formula & space group & method & result & measured \\
\hline
NpBi$_3$ & Pm$\bar{3}$m & r2SCAN & computed band gap 0.00 eV & - \\
LuGa$_3$ & Pm$\bar{3}$m & r2SCAN & heat of formation -0.50 eV/atom & formation enthalpy = -209 kJ/mol (high-temperature direct synthesis calorimetry) \\
D022 VAl$_3$ & - & r2SCAN & bulk modulus B$_0$ 132 GPa & - \\
InAl$_3$As$_4$ & P$\bar{4}$3m & HSE06 & computed band gap 2.18 eV & - \\
NaMg$_4$P$_3$ & R$\bar{3}$m & AMSET without the carriers' screening of phonons (r2SCAN's bands fitted to HSE06's, with spin-orbit coupling) & n-type carrier mobility at 900 K computed with AMSET 11 cm² V⁻¹ s⁻¹; peak n-type thermoelectric power factor S²σ at 900 K from AMSET 15.2 μW/(cm K²); Seebeck coefficient calculated with AMSET at 900 K and an electron concentration of 10¹⁹ cm⁻³ -462 μV K⁻¹; maximum figure of merit zT under electron doping at 900 K using an assumed lattice thermal conductivity 0.85; AMSET-calculated n-type mobility at 900 K along the axis with the second-highest mobility 16 cm² V⁻¹ s⁻¹; intrinsic electron–polar-phonon scattering rate at 900 K 351.7 per ps & - \\
CdAl4Sb4S & R3m & r2SCAN+rVV10 & V/N 28.4 Å³ per atom & - \\
Y$_3$Ga$_3$Al$_2$SnO$_{14}$(02$\bar{2}$1) & P321 & r2SCAN & surface energy σ 1.37 J m⁻² & - \\
GaAl$_3$N$_4$ & Pm & G₀W₀@r2SCAN & N$_v$*K* (holes, G_0W_0) 1.9; single-shot GW effective mass of holes in the lightest direction 1.09 m₀; G0W0 hole effective mass along the heaviest direction 3.26 m₀; assured p-type complexity factor calculated with G0W0 1.9; assured valence-band density of states effective mass in the G0W0 approximation 2.64 m₀ & - \\
Ti$_2$InC MAX phase(10$\bar{1}$0) & - & r2SCAN & electron work function 4.06 eV & - \\
Nb$_5$GaB$_2$ & I4/mcm & r2SCAN with the coupling to phonons & Sommerfeld coefficient γ (r2SCAN, SOC-corrected where applicable) 11.58 mJ/(mol K²) & - \\
Pt$_3$S$_4$ & R$\bar{3}$m & the Boltzmann equation for a metal (on r2SCAN's electron-phonon coupling, with PBEsol's spin-orbit correction) & electron mean free path λ at 300 K (r2SCAN, with any SOC correction) 5.5 nm; r2SCAN electron-phonon resistivity at 300 K, SOC-corrected where applicable 44.43 μΩ·cm; electrical resistivity of a square nanowire 8 nm wide at 300 K (r2SCAN, with any SOC correction) 43.7 μΩ·cm; τ$_{Drude}$(300 K) 11.0 fs; maximum-to-minimum directional resistivity ratio from r2SCAN with any spin-orbit coupling correction 14.71; minimum over directions of the phonon-limited resistivity ρ at 300 K (r2SCAN, with SOC correction if any) 30.62 μΩ·cm & - \\
NbP & I4$_1$md & Boltzmann equation in r2SCAN & coherence fraction κ$_C$/(κ$_P$ + κ$_C$) at 300 K from r2SCAN BTE calculations 0.22 %; r2SCAN Boltzmann-equation mean phonon linewidth relative to frequency at 300 K 0.23 % & - \\
Ca$_5$TaN$_5$ & Pbcm & r2SCAN & heat of formation -1.31 eV/atom & - \\
Pt$_5$Se$_4$ & I4/m & r2SCAN, from the Fermi surface & mean free-carrier plasma frequency ω$_{pl}$ 3.36 eV & - \\
GaAl$_2$N$_3$ & Cmc2$_1$ & r2SCAN & crystallographic density D$_x$ 4.28 g/cm^3; decomposition energy (negative if stable) 2 meV/atom; cohesive energy 5.37 eV/atom & - \\
W$_6$Ni$_7$ & R$\bar{3}$m & r2SCAN, from the Fermi surface & mean free-carrier plasma frequency ω$_{pl}$ 2.62 eV & - \\